At the revTPSS level, o-Ni4B3 shows a volume of 8.1 Å³ per atom. Measurements on it find a volume of 8.36 Å³/atom (diffraction).

At the PBE level, Be4B (P4/nmm) shows a volume of 7.8 Å³ per atom. Experimentally, it has a volume of 8.00 Å³/atom (diffraction).

According to r²SCAN, Sc5Pb3 (P6_3/mcm) has a volume of 24.2 Å³ per atom. Experiment gives it a volume of 23.90 Å³/atom (diffraction).

At the vdW-DF3-opt2 level, La4Cu6MnS10 (P-1) shows a volume of 19.0 Å³ per atom. Experiment gives it a volume of 19.36 Å³/atom (diffraction).

At the HSE06 level, LiGaS2 (Pna21) shows a volume of 20.1 Å³ per atom. Measurements on it find a volume of 19.90 Å³/atom (diffraction).

According to MS2, beta-AgI (P6_3mc) has a volume of 34.6 Å³ per atom. When it is measured, the volume is 34.03 Å³/atom (diffraction).

At the BEEF-vdW level, Ta2AlC MAX phase shows a volume of 14.4 Å³ per atom.

At the MS2 level, Ba2YInSe5 (Cmc21) shows a volume of 30.0 Å³ per atom. Experimentally, it has a volume of 29.37 Å³/atom (153 K, diffraction).

At the OFR2 level, cubic SiP2 shows a volume of 15.6 Å³ per atom. Measurements on it find a volume of 15.36 Å³/atom (diffraction).

At the r²SCAN0 level, gamma-Si3N4 (Fd-3m) shows a volume of 8.1 Å³ per atom. In experiments on Si3N4 (P63/m), the volume is 10.39 Å³/atom (150 K, diffraction).

At the r²SCAN level, Mg48Si34O85(OH)62 (Pm) shows a volume of 10.0 Å³ per atom.

According to BLYP, KI (Fm-3m) has a volume of 49.3 Å³ per atom. Measurements on KI (Fm-3m) find a volume of 44.09 Å³/atom (diffraction).

According to LDA, NaInO2 (R-3m) has a volume of 11.9 Å³ per atom.

At the HSE06+D3 level, Na2SiO3 (Cmc2_1) shows a volume of 12.3 Å³ per atom. Experimentally, it has a volume of 12.58 Å³/atom (diffraction).

According to vdW-DF-cx, vacancy-ordered double perovskite Cs2TeI6 has a volume of 43.6 Å³ per atom.

According to HSE06, calcite-type CdCO3 has a volume of 11.6 Å³ per atom. When it is measured, the volume is 11.39 Å³/atom (diffraction).

According to rVV10, Ru2MnGe (Fm-3m) has a volume of 13.8 Å³ per atom.

At the HSE06+D3 level, CrSb2 (Pnnm) (remark: D3 may have made this false) shows a volume of 22.1 Å³ per atom. Experimentally, it has a volume of 22.59 Å³/atom (diffraction).

According to HSE06, δ-CsPbI3 (Pnma) has a volume of 47.1 Å³ per atom. In the lab, it shows a volume of 47.46 Å³/atom (295 K, diffraction).

At the BLYP level, Nowotny–Juza LiZnP shows a volume of 16.7 Å³ per atom. In the lab, LiZnP (F-43m) shows a volume of 16.08 Å³/atom (diffraction).

According to r²SCAN, antifluorite Na2Se has a volume of 26.2 Å³ per atom. When it is measured, the volume is 26.31 Å³/atom (diffraction).

According to r²SCAN+rVV10, YRh2 (Fd-3m) has a volume of 17.4 Å³ per atom. Experimentally, it has a volume of 17.49 Å³/atom (diffraction).

At the MS2 level, Ba2In2Se5 (Pbca) shows a volume of 31.2 Å³ per atom. Experiment gives Ba2In2Se5 (Pbca) a volume of 30.57 Å³/atom (diffraction).

According to vdW-DF3-opt2, antifluorite Li2Te has a volume of 22.6 Å³ per atom. Experimentally, Li2Te (Fm-3m) has a volume of 22.93 Å³/atom (diffraction).

At the revPBE+D3 level, body-centered tetragonal NbO2 (I4_1/a) shows a volume of 11.7 Å³ per atom. As measured, it has a volume of 11.68 Å³/atom (diffraction).

According to r²SCAN+D3, ZrCl4 (P2/c) has a volume of 27.6 Å³ per atom. In the lab, it shows a volume of 27.82 Å³/atom (diffraction).

At the vdW-DF-cx level, Heusler Ru2MnSi (Fm-3m) shows a volume of 12.6 Å³ per atom.

At the HSE06 level, AlOCl (Pmmn) shows a volume of 16.9 Å³ per atom. In experiments on AlOCl (Pmmn), the volume is 16.71 Å³/atom (diffraction).

At the PBEsol level, Nd3Ga3Ge2O10S3 (P-62c) shows a volume of 15.2 Å³ per atom.

According to HSE06+D3, elpasolite Cs2AgSbCl6 has a volume of 29.8 Å³ per atom. Measurements on it find a volume of 30.32 Å³/atom (213 K, diffraction).

At the r²SCAN+D4 level, β-PbF2 shows a volume of 17.5 Å³ per atom. In experiments on PbF2 (Fm-3m), the volume is 18.02 Å³/atom (diffraction).

At the revPBE+D3 level, monoclinic KClO3 (P2_1/m) shows a volume of 18.1 Å³ per atom. Measurements on KClO3 (P21/m) find a volume of 17.05 Å³/atom (diffraction).